Computed values

Task: estimate the DFT-PBEsol result for K2Pd3Te4 (space group Fmmm).
Answer: ΔE_f -0.6 eV atom⁻¹

Q: What does DFT-r2SCAN give for FeCoNiB3 (space group Cm)?
A: The lattice parameter a is 7.263 Å, the b-axis length is 2.897 Å and the c is 8.919 Å.

Q: What does DFT-HSE06 give for a neutral Ta vacancy (site 1 of 3) in Zr3Ta3Al2C4 (space group P3m1) (36-atom cell, from the pure elements) (remark: doubtful: it includes the strain energy of another functional's geometry)?
A: The formation energy E_f is 4.3 eV.

Task: estimate the DFT-r2SCAN result for Zr4Co (space group Ibam).
Answer: N(E) within ~0.2 eV of E_F 1.173 states/eV per atom

Q: What does DFT-PBEsol give for MgAgInSe3 (space group Cm)?
A: The Hill-averaged shear modulus G_H is 13.62 GPa, the Young's modulus (Voigt–Reuss–Hill average) is 37.52 GPa, the Hill-averaged Poisson ratio is 0.377, the longitudinal wave speed c_L in a polycrystal is 3.727 km s⁻¹ and the transverse sound velocity v_t of the polycrystalline aggregate is 1.656 km s⁻¹.

Task: estimate the DFT-r2SCAN result for the (101) surface of Cr5Al (space group P4/mmm) (10.9 Å film) (remark: doubtful).
Answer: N(E) within ~0.2 eV of E_F 0.435 states/eV per atom, electron spin polarization in an energy window around E_F -2.12 % and max. atomic spin moment m_s 3.747 Bohr magnetons

Task: estimate the DFT (LDA) result for Fe6B2Si (space group Immm).
Answer: N(E) within ~0.4 eV of E_F 1.097 states/eV per atom, electron spin polarization in an energy window around E_F -8.89 % and max. atomic spin moment m_s 1.433 Bohr magnetons

Task: estimate the r2SCAN+SOC result for As substituting for Ge (next to 1 C) in Ge5Si9C2 (space group Pmm2) (1 in 20) (remark: doubtful: it includes the strain energy of another functional's geometry).
Answer: substitution energy E_sub 0.6 eV

Task: estimate the rev-vdW-DF2 result for Y2SSe2 (space group R3m).
Answer: mean atomic volume 27 A^3/atom

Q: What does DFT (LDA) give for the (110) face of TaMn (space group Pm-3m) (6.4 Å thick film)?
A: The N(E) within ~0.2 eV of E_F is 1.135 states/eV per atom, the electron spin polarization in an energy window around E_F is -31.00 % and the max. atomic spin moment m_s is 1.121 Bohr magnetons.

Task: estimate the DFT-r2SCAN result for neutral antisite cadmium on the sulfur sublattice (CdS) in Yb2CdS4 (space group I41/amd) (28-atom simulation cell, with respect to the elemental phases) (remark: doubtful: a label or description may not fit the structure that was computed).
Answer: formation energy E_f 1.0 eV

Task: estimate the r2SCAN+SOC result for Ca substituting for Mg in MgLa2Cu4Si3 (space group P-4m2) (1 in 4) (remark: doubtful: it includes the strain energy of another functional's geometry).
Answer: substitution energy E_sub 0.7 eV

Task: estimate the DFT-r2SCAN result for the (010) face of yttrium(III) selenide (space group C2/c) (12.0 Å thick film).
Answer: EA 3.5 eV

Task: estimate the DFT-r2SCAN result for sulfur substituting for nitrogen (SN) in Hf4BN2 (space group Cmcm) (substituted fraction x = 1/12).
Answer: lattice parameter a 3.289 Å, b-axis length 10.63 Å, c 11.13 Å, doped-site bond distance d_avg, averaged over the 6 nearest neighbours 2.427 Å and change in average atomic volume 2.159 %

Q: What does optPBE-vdW give for the (10-10) face of Sc2Zn2O5 (space group P-3m1) (5.5 Å thick film)?
A: The valence band maximum below the vacuum level is 6.5 eV.

Task: estimate the r2SCAN+SOC result for a neutral P vacancy in Zr2Cu2Si2AsP (space group P4mm) (32-atom cell).
Answer: N(E) within ~0.4 eV of E_F 0.215 states/eV per atom

Task: estimate the DFT-r2SCAN result for palladium substituting for platinum (PdPt) in Y2Pt (space group Pnma) (substituted fraction x = 1/8).
Answer: lattice parameter a 7.147 Å, b-axis length 4.805 Å, c 8.814 Å, doped-site bond distance d_avg, averaged over the 7 nearest neighbours 2.980 Å and change in average atomic volume 0.181 %

Task: estimate the DFT-HSE06 result for the (001) face of Sc3BiTe2 (space group Immm) (12.4 Å thick film).
Answer: theoretical band gap E_g 0.0 eV

Q: What does HISS+SOC give for the (010) surface of Pb3TeO4I2 (space group Amm2) (5.7 Å film)?
A: The theoretical lowest direct bandgap is 3.158 eV.

Task: estimate the DFT-PBEsol result for the (010) face of silver indium selenide (space group Pna21) (17.1 Å thick film).
Answer: γ_surf 0.3 J/m2

Task: estimate the DFT-HSE06 result for arsenic substituting for tantalum (AsTa) (site 2 of 2) in triclinic bismuth tantalate (25% As substitution).
Answer: theoretical maximum gap around the Fermi energy 4.309 eV and theoretical energy gap between occupied and unoccupied states 4.309 eV
Experimentally, undoped BiTaO4 (P-1) has a band gap of 2.77 eV (powder, UV-visible diffuse reflectance).

Task: estimate the r2SCAN+SOC result for the (100) face of Ba6Mg2In (space group Fmmm) (12.1 Å thick film) (remark: doubtful: it includes the strain energy of another functional's geometry).
Answer: γ_surf 0.4 J/m2

Q: What does HSEsol+SOC give for a (10-10)-oriented film of Rh2In2Sn (thickness ≈ 8 Å, indices referred to the ordered cell)?
A: The theoretical band gap E_g is 0.0 eV.

Q: What does DFT-r2SCAN give for the (11-20) face of MgCrF6 (space group P312) (9.6 Å thick film)?
A: The mean nearest-neighbour distance is 1.809 Å, the film thickness (nucleus to nucleus) is 9.928 Å and the shortest interatomic contact is 1.680 Å.